InGeTe (space group R3̄m); r²SCAN+rVV10 (remark: without LO-TO splitting); highest zone-center phonon 256 cm-1
PbZn₃S₄ (space group P4̄3m); r²SCAN+rVV10+SOC; electron effective mass 0.36 m_e
Nb2Rh2BiSb (space group P-4m2); HISS; density of states within about 0.4 eV of the Fermi level 0.410 states/eV per atom; spin polarisation near the Fermi level 82.81 %; largest spin moment on one atom 1.440 μB; energy of mixing from NbRhSb and NbRhBi in the F-43m structure -31.77 meV/atom
ScRhCuSi₂ (space group F222); HSE06; calculated band gap 0.00 eV
CaRhP (space group P6₃/mmc); PBEsol; lowest optical phonon at the zone centre (negative if imaginary) 75.07 cm⁻¹
Hg₅SSe₄ (space group I4/mmm); TM; formation energy -0.08 eV/atom
YSc2Ga2N5 (space group R-3m); r²SCAN; volume 11.2 Å³/atom
Mg₂GeO₄ (space group I4̄2d); r²SCAN+D3(BJ)-ATM; static dielectric constant 8.9
InAl₅P₃Sb₃ (space group P3m1); r²SCAN (remark: doubtful: the gap is so narrow that the bands may be crossed or inverted); calculated band gap 0.12 eV
HfS₂BrCl (space group P1); r²SCAN+D3(BJ); formation energy -1.57 eV/atom
HfMgAl₂ (space group P4/mmm); PET-OMat-S (machine-learned potential); volume 18.2 Å³/atom
MgTa₂Zr (space group P4mm); PBEsol (remark: doubtful: the cell is unstable against strain in DFT); elastic constant C11 177.4 GPa; elastic constant C12 107.0 GPa; elastic constant C13 67.43 GPa; elastic constant C33 190.9 GPa; elastic constant C44 35.15 GPa
Sr₄Al₆O₁₂Te sodalite; HSE06; calculated band gap 3.82 eV
V3W5 (space group Im-3m); r²SCAN; density of states within about 0.2 eV of the Fermi level 0.559 states/eV per atom
Mg₂BiN (space group R3̄m); r²SCAN+SOC; formation energy -0.61 eV/atom
NbSe₂Br₂ (space group P1̄); HSE06+D3(BJ); volume 24.5 Å³/atom [observed: volume = 26.08 Å³/atom (293 K, diffraction)]
CdRhNiHg (space group F4̄3m), on the lattice of CdRhNiIn; rSCAN; density of states within about 0.2 eV of the Fermi level 0.280 states/eV per atom; mean Fermi velocity 6.350 10⁵ m/s; largest spin moment on one atom 0.000 μB
VZr₂S₆ (space group P3̄1m); r²SCAN; density of states within about 0.4 eV of the Fermi level 0.354 states/eV per atom; spin polarisation near the Fermi level 85.47 %; largest spin moment on one atom 1.167 μB
Sr2PdAl3 (space group P-6m2); PET-OMat-S (machine-learned potential); volume 26.7 Å³/atom
Ca₄Sn₃As₅ (space group Cm); rev-vdW-DF2 (remark: doubtful: it includes the strain energy of another functional's geometry); formation energy -0.66 eV/atom
TiTa₄Mo (space group C2/m); PET-OMat-S (machine-learned potential); lowest optical phonon at the zone centre (negative if imaginary) 97.68 cm⁻¹
YZn₃Ga₄ (space group P4/mmm); r²SCAN+SOC; density of states within about 0.2 eV of the Fermi level 0.166 states/eV per atom
SrPbCdO₂Cl₂ (space group Cm); SCAN+rVV10; volume 21.2 Å³/atom
Nb₃Ta₂Mo (space group Amm2); PET-OMat-S (machine-learned potential); formation energy -0.04 eV/atom
TiAg (space group Pm3̄m); GW (G₀W₀@PBEsol); density of states within about 0.2 eV of the Fermi level 0.910 states/eV per atom; spin polarisation near the Fermi level 9.40 %
GaAl₅P₆ (space group C222); LDA; volume 20.0 Å³/atom
W2MoAl (space group Ama2); HSE06; calculated band gap 0.00 eV
PdTe₂ (space group Pnnm), on the lattice of NiTe2; r²SCAN; mean distance to the nearest neighbour 2.636 Å; mean distance from the Pd site to its 6 nearest neighbours 2.648 Å
RuPdZn₂ (space group Fm3̄m); PBEsol; lowest optical phonon at the zone centre (negative if imaginary) 172.0 cm⁻¹; electron-phonon coupling constant λ 0.180; electrons' mean free path at 300 K 13.30 nm
NaAlTe₂ (space group R3̄m); MS-B86bl; formation energy -0.66 eV/atom
InGa₂As₃ (space group Imm2); B1WC; calculated band gap 0.83 eV
YIrAl₂ (space group Cmcm); TM; formation energy -0.79 eV/atom